Simulation summary

DFT (r2SCAN) run on europium fluorochloride (P4/nmm) finished: magnetic moment per atom = 2.33 μ_B/atom
DFT (r2SCAN) run on zinc thioaluminate (R3m) finished: magnetic moment per atom = 0.00 μ_B/atom
DFT (r2SCAN) run on SrMnN2 (P21) finished: site magnetic moment (max.) = 2.88 Bohr magnetons, volume magnetization μ_0M = 0.00 T, absolute DOS spin polarization at E_F = 0.0 %, FM stabilisation energy against the most favourable competing order = -28 meV per magnetic atom
r2SCAN+rVV10 run on CuGa2Se3Cl (Cm) finished: density = 4.79 g/cc, decomposition energy ΔE_d (compound minus competing phases) = 31 meV per atom, cohesive energy = 3.54 eV atom⁻¹
DFT (r2SCAN) run on CsBaFe4As4 (P4/mmm) finished: site magnetic moment (max.) = 2.94 Bohr magnetons, volume magnetization μ_0M = 0.00 T, absolute DOS spin polarization at E_F = 0.0 %, FM stabilisation energy against the most favourable competing order = -282 meV per magnetic atom
hybrid DFT (HSE06) run on alpha-manganese selenide finished: Heyd–Scuseria–Ernzerhof (HSE06) energy gap E_g = 2.31 eV [observed: band gap = 2.5 eV (NaCl type)]
r2SCAN+rVV10 run on RbHg2Br5 (P21/m) finished: G = 5 GPa, elastic modulus = 14 GPa
diffusion Monte Carlo on cohesion (with LDA's fixed nodes, against r2SCAN) run on Na2TeO4 (Pbcn) finished: diffusion Monte Carlo correction to the cohesive energy = -0.20 eV atom⁻¹
r2SCAN+rVV10 run on Li3Ni2Mn3O8 (R-3m) finished: magnetic moment per atom = 0.75 μ_B/atom
DFT (PBE) run on Y2Pt2Sn (P4/mbm) finished: density = 10.23 g/cc, decomposition energy ΔE_d (compound minus competing phases) = 34 meV per atom, cohesive energy = 5.65 eV atom⁻¹, DOS at the Fermi level = 0.46 per eV per atom
DFT (PBE) run on KUCu2P2 (P-3m1) finished: site magnetic moment (max.) = 1.92 Bohr magnetons, volume magnetization μ_0M = 0.00 T, absolute DOS spin polarization at E_F = 0.0 %, FM stabilisation energy against the most favourable competing order = -3 meV per magnetic atom
DFT (PBE) run on Cr3P (I-4), NM calculation finished: density = 6.70 g/cc, cohesive energy = 4.31 eV atom⁻¹, DOS at the Fermi level = 0.95 per eV per atom [observed: Cr3P (tetragonal, I-4): density = 6.2 g/cm³]
hybrid DFT (HSE06) run on RbHgF3 (P4/mmm) finished: calculated direct band gap = 5.17 eV, density = 6.25 g/cc
hybrid DFT (HSE06) run on Ca2MgSi2O7 (P-1) finished: calculated direct band gap = 6.79 eV, density = 3.15 g/cc [observed: Ca2MgSi2O7 (akermanite, P-421m): density = 2.944 g/cm³ (from X-ray cell)]
the free ion's multiplets run on europium(II) sulfate (Cmcm) finished: effective paramagnetic moment μ_eff of the isolated f-electron ion at room temperature = 7.9 Bohr magnetons
r2SCANh run on LuSbO4 (P2/c) finished: calculated VBM–CBM gap = 4.26 eV
r2SCAN+rVV10 run on Gd2Cu4GeSi3 (P4mm) (remark: the magnetic order is undecided) finished: site magnetic moment (max.) = 7.07 Bohr magnetons, absolute DOS spin polarization at E_F = 3 %
DFT (r2SCAN) run on benitoite (BaTiSi3O9) finished: volume per atom = 13.4 Å³/atom [observed: volume = 13.31 Å³/atom (diffraction)]
DFT (r2SCAN) run on Mn10Fe10B19 (P1) finished: magnetic moment per atom = 1.06 μ_B/atom
the learned potential PET-MAD, at its own relaxed structure and not DFT's run on NaCuGe (Cmcm) finished: equilibrium volume V_0 from a machine-learned potential = 16.70 Å³/atom, E_f (MLIP) = -0.055 eV atom⁻¹, MLIP-predicted energy above the convex hull of competing phases = 89 meV per atom
hybrid DFT (HSE06) run on Bi2MoO5Br2 (Amm2) finished: calculated VBM–CBM gap = 2.54 eV
PBE+U run on Sr2FeHfO6 (I-4c2) finished: density = 6.48 g/cc
r2SCAN+rVV10 run on AcZnGe (P-6m2) finished: bulk modulus B_0 = 72 GPa
r2SCAN+U run on La2CoTiO6 (C2/m) finished: calculated direct band gap = 2.77 eV